Calculated properties

[r2SCAN meta-GGA] LiZrRhSn [F-43m, cubic], (001) biaxial strain, ε = -0.75%: volume = 16.6 Å³ per atom
[CHGNet 0.3.0+D3(BJ) (machine-learned potential)] chalcopyrite Ga0.5Al0.5N, (100) biaxial strain, ε = +2.4%: volume = 11.1 Å³ per atom
[HSE06 hybrid DFT] LaAuSb [P63mc, hexagonal]: volume = 27.0 Å³ per atom; vs measured: LaAuSb (P63/mmc): volume 26.13 Å³/atom (295 K, diffraction)
[CAM-B3LYP] α-Ga2O3 [R-3c, rhombohedral]: volume = 9.6 Å³ per atom; vs measured: Ga2O3 (C2/m): volume 10.44 Å³/atom (273 K, diffraction)
[MACE-MPA-0 (machine-learned potential)] Sr2PtO4 [Cmmm, orthorhombic]: volume = 17.0 Å³ per atom
[PET-OMat-S (machine-learned potential)] h-MgO, pressure: 4 GPa: volume = 11.1 Å³ per atom; vs measured: MgO (Fm-3m) at ambient pressure: volume 9.34 Å³/atom (296 K, diffraction)
[GGA-PBEsol] InAl2As3 [Imm2, orthorhombic]: volume = 24.5 Å³ per atom
[GGA-PBEsol] YScZnAg [P4mm, tetragonal]: volume = 20.4 Å³ per atom
[r2SCAN meta-GGA] Te2SeSO8 [Cm], +3% biaxial strain in the (010) plane: volume = 16.3 Å³ per atom
[MACE-MPA-0 (machine-learned potential)] CaSe3 [Aea2, orthorhombic]: volume = 27.2 Å³ per atom
[optB88-vdW] Na3Cu2AuC6 [C2/m, monoclinic]: volume = 17.3 Å³ per atom
[GGA-PBEsol] ordered Sc0.875Ga0.125N [Cmmm, orthorhombic]: volume = 11.0 Å³ per atom
[GGA-PBEsol] InGaAl2N4 [I-4, tetragonal], (001) biaxial strain, ε = -1.5%: volume = 11.6 Å³ per atom
[PET-OMAD-S (machine-learned potential)] MgInAlSe4 [I-4, tetragonal]: volume = 26.7 Å³ per atom
[HISS] Mg4SSe3 [Amm2]: volume = 25.2 Å³ per atom
[r2SCAN meta-GGA] Pt3Al [Pm-3m, cubic], (110) biaxial strain, ε = +1.6%: volume = 15.0 Å³ per atom